1. tetragonal RuZrPb2O6 (P4/mmm, #123): DFT (LDA) ΔHf -2.0 eV/atom
2. hexagonal InBNAs (P-6m2, #187): PBE0@PBE theoretical Eg 1.7 eV
3. trigonal ordered Sc0.5In0.25Ga0.25N (P3m1, #156): B3LYP theoretical Eg 2.8 eV
4. rhombohedral Sc2Se2Te (R3m, #160): DFT (LDA) cell volume per atom 24 Å^3/atom
5. monoclinic ordered Mg0.5Cd0.5WO4 (P2, #3): optB88-vdW (remark: doubtful: it includes the strain energy of another functional's geometry) ΔHf -2.4 eV/atom
6. tetragonal Sc5Al2N7 (I-4m2, #119): MACE-MPA-0 (machine-learned potential) (remark: without LO-TO splitting) highest Γ-point phonon frequency 667 cm-1
7. tetragonal LaCa2CP (P4mm, #99): WC ΔHf -0.5 eV/atom
8. 2H-AlN, uniaxially strained by -0.5% along [1-100]: HSE06@PBE theoretical Eg 5.6 eV [lab value: unstrained AlN (wurtzite, P63mc): band gap = 6.2 eV (300 K, direct)]
9. rhombohedral Ni2CoFe (R3m, #160): MEAM (force field) cell volume per atom 11 Å^3/atom
10. hexagonal AlPtBa (P-6m2, #187), using the BaPtSb cell parameters: DFT (PBEsol) density of states within about 0.2 eV of the Fermi energy 0.745 states/eV per atom, mean Fermi velocity ⟨vF⟩ 4.385 10⁵ m/s
11. cubic BiCsO3 (Pm-3m, #221): PET-OMat-S (machine-learned potential) Hill-averaged shear modulus GH 58.22 GPa, E_Hill 141.2 GPa, elastic modulus C11 173.2 GPa, elastic modulus C12 36.28 GPa, elastic modulus C44 52.24 GPa, Poisson's ratio (Hill) 0.213
12. wurtzite ZnS (P63mc), +2.4% shear strain between [11-20] and [1-100]: DFT (PBEsol) theoretical Eg 1.9 eV [lab value: unstrained ZnS (2H, P63mc): band gap = 3.91 eV (2 K, gap at Gamma)]
13. TiSiO4 (P-3m1): BLYP electron effective mass 1.21 m_e
14. monoclinic VTaO5 (P21/m, #11), under biaxial strain of +2.4% in the (001) plane: DFT (PBEsol) electron effective mass 2.73 m_e
15. hexagonal Mo2CrTaN4 (P-6m2, #187), uniaxially strained by -2.25% along [11-20]: DFT (r2SCAN) density of states within about 0.2 eV of the Fermi energy 0.461 states/eV per atom, strain energy 8.375 meV/atom, applied uniaxial stress (σ > 0 for tension) -12.57 GPa
16. monoclinic SnHfS4 (C2/m, #12): MACE-MPA-0 (machine-learned potential) (remark: doubtful: it includes the strain energy of another functional's geometry) ΔHf -0.9 eV/atom
17. quartz (SiO2) (P3221, #154), under biaxial strain of +2% in the (0001) plane: DFT (PBE) cell volume per atom 14 Å^3/atom [lab value: unstrained SiO2 (P3221): volume = 12.56 Å³/atom (diffraction)]
18. tetragonal ordered Hf0.5Zr0.5C (P4/mmm, #123): DFT (r2SCAN) density of states within about 0.2 eV of the Fermi energy 0.119 states/eV per atom
19. W2CoAl5 (P4/mmm), +1.5% uniaxial strain along [100], other dimensions held: DFT (PBEsol) density of states within about 0.2 eV of the Fermi energy 0.438 states/eV per atom, spin polarisation near the Fermi level -54.35 %, largest single-site spin moment (m_max) 1.278 Bohr magnetons, strain energy 2.411 meV/atom, applied uniaxial stress (σ > 0 for tension) 3.645 GPa
20. PtPd3Ge2Si2 (Pm), at 2 GPa: DFT (LDA) density of states within about 0.2 eV of the Fermi energy 0.245 states/eV per atom
21. trigonal VGe2Sb (P3m1, #156), at 4 GPa: rev-vdW-DF2 density of states within about 0.4 eV of the Fermi energy 0.722 states/eV per atom
22. Cr2WMoN4 (Pmm2), +1.5% biaxial strain in the (001) plane: DFT (PBEsol) lattice parameter a 2.839 Å, b 5.503 Å, c 4.744 Å, crystallographic density Dx 9.854 g cm⁻³, average nearest-neighbour interatomic distance 2.067 Å, min. N–1NN distance 2.050 Å
23. orthorhombic SnNiAg2 (Pmm2, #25), under biaxial strain of +3% in the (001) plane: SevenNet-l3i5 (machine-learned potential) cell volume per atom 18 Å^3/atom
24. trigonal Nb2Ta2CN3 (P3m1, #156): PW91 density of states within about 0.2 eV of the Fermi energy 0.265 states/eV per atom